formula  symmetry  case  method  remark  result  expt.
FeCo2Pb  Fm-3m  -  DFT (PBEsol)  -  theoretical band gap 0.00 eV  -
GaAl2N2As  Cm  -  hybrid DFT (HSE06)  doubtful: it includes the strain energy of another functional's geometry  ΔE_f -0.73 eV atom⁻¹  -
SrCaAuP  F-43m  -  N12  -  single-crystal elastic constant C44 22.28 GPa; ν (Hill average) 0.253; aggregate compressional wave velocity V_P 3.865 km s⁻¹; transverse sound velocity v_t of the polycrystalline aggregate 2.223 km s⁻¹; Θ_D (elastic) 255.7 K  -
NbPt₄V₃  #139  -  DFT (PBEsol)  without LO-TO splitting  maximum zone-center phonon frequency (no LO-TO splitting) 271 cm⁻¹  -
GeSi₃Sn₂  #156  -  DFT (PBEsol)  -  Θ_D (elastic) 345.8 K  -
PtTeBr2  P21/m  -  rVV10  -  theoretical band gap 0.66 eV  -
H2CdO2  Cm  +1% biaxial strain in the (001) plane  G0W0+BSE  -  refractive index at 589 nm including excitonic effects 1.903  unstrained H2CdO2 (P-3m1): refractive index = 1.802 (at 589 nm, in the basal plane)
HfMoN₆Ti₄  #123  -  mBEEF  doubtful: it includes the strain energy of another functional's geometry  ΔE_f -1.51 eV atom⁻¹  -
AlAu₂Mg  #8  -  DFT (PBEsol)  -  ν (Hill average) 0.359; aggregate compressional wave velocity V_P 3.727 km s⁻¹; transverse sound velocity v_t of the polycrystalline aggregate 1.746 km s⁻¹; Θ_D (elastic) 228.7 K  -
rhombohedral lanthanum aluminate  -  uniaxial strain ∥ [11̄00]: -1.2%  DFT (PBEsol)  doubtful: the cells may differ in a second way, such as a distortion that only some of them made, so their differences needn't come from the stated change  lattice thermal conductivity perpendicular to the c axis at room temperature 9.287 W m-1 K-1; c-axis phonon thermal conductivity κ_ph at room temperature 8.789 W m-1 K-1  unstrained LaAlO3 (R-3c): thermal conductivity = 0.32 W/(cm K) (single crystal, substrate at superconducting YBCO bolometer operating temperature), thermal conductivity = 9 W/(m K) (295 K)
ordered Cd₀.₂Zn₀.₈S  #160  -  DFT (r2SCAN)  -  wavenumber of the lowest-lying optical phonon at the Brillouin zone centre (negative if imaginary) 38.29 cm⁻¹; average ε_∞ 5.457; zero-frequency electronic refractive index (directional average) 2.336; n_e − n_o 0.030  Cd0.2Zn0.8S (alloy): electronic permittivity = 5.1 (infrared reflection)
ordered Hf₀.₇₅Zr₀.₂₅B  #8  -  DFT (PBEsol)  -  average DOS within approximately ±0.4 eV of the Fermi level 0.573 states/eV per atom; VRH shear modulus G 155.7 GPa; E_Hill 369.0 GPa; maximum zone-centre vibrational frequency of the computational cell 628.4 cm⁻¹; E_mix (ref. HfB and ZrB, both Cmcm) 2.950 meV/atom; ν (Hill average) 0.185  -
Cu₃NaS₂  #164  -  HLE16  -  orientationally averaged effective hole mass (harmonic average) 1.030 m_0  -
CaY2Ag2Au  I4mm  -  DFT (r2SCAN)  -  volume per atom 23.9 Å³ per atom  -
CaInSe₂  #123  -  DFT (r2SCAN)  -  K_0 54 GPa  -
NbPt  #38  uniaxial strain ∥ [001]: +0.5%  DFT (r2SCAN)  -  volume per atom 16.6 Å³ per atom  -
ordered Cd₀.₅Mg₀.₅Se₀.₂₅Te₀.₇₅  #156  +4.5% shear deformation between [11̄00] and [112̄0]  DFT (r2SCAN)  -  strain energy 2.844 meV/atom; tangential stress 0.620 GPa  -
Mn2AlGe  I4mm  +1% uniaxial strain along [110]  DFT (r2SCAN)  doubtful: the average over energy may be far from the value at the Fermi level itself, and can even change the other way  average DOS within approximately ±0.2 eV of the Fermi level 0.595 states/eV per atom  -
antiperovskite Sr3PbO  Pm-3m  +2% biaxial strain in the (110) plane  hybrid DFT (HSE06)  -  theoretical minimum direct band gap 0.171 eV; strain energy 7.272 meV/atom; mean biaxial stress (tension positive) 2.043 GPa  -
NaFeS3  R-3  +2% biaxial strain in the (0001) plane, other dimensions held  DFT (r2SCAN)  -  strain energy 7.444 meV/atom; mean biaxial stress (tension positive) 2.965 GPa  -
AgInSn  Ima2  -  AM05  doubtful: it includes the strain energy of another functional's geometry  ΔE_f -0.04 eV atom⁻¹  -
ordered Sc₀.₆Ga₀.₂Al₀.₂N  #107  -  DFT (r2SCAN)  without LO-TO splitting  maximum zone-center phonon frequency (no LO-TO splitting) 784 cm⁻¹  -
ordered Cd₀.₃₇₅Hg₀.₂₅Zn₀.₃₇₅S  #156  -  DFT (r2SCAN)  -  wavenumber of the lowest-lying optical phonon at the Brillouin zone centre (negative if imaginary) 16.70 cm⁻¹  -
LiAgB2S4  I-4  -  LAK  -  ΔE_f -0.67 eV atom⁻¹  -